{"compound": "La2Sc2Si3", "space_group": "P-6m2", "system": "fixed La2Y2Si3 cell", "method": "DFT (LDA)", "density of states within about 0.2 eV of the Fermi energy [states/eV per atom]": 1.064}
{"compound": "L12 MnPt3", "space_group": "Pm-3m", "method": "DFT-PBE", "density of states within about 0.2 eV of the Fermi energy [states/eV per atom]": 0.814, "average electron speed at the Fermi level [10⁵ m/s]": 4.094, "spin polarisation in the vicinity of the Fermi level [%]": 22.61, "largest atomic spin magnetic moment [Bohr magnetons]": 3.791, "measured": "ordered moment = 3.6 μB (for Mn, 77 K, neutron diffraction with magnetization)"}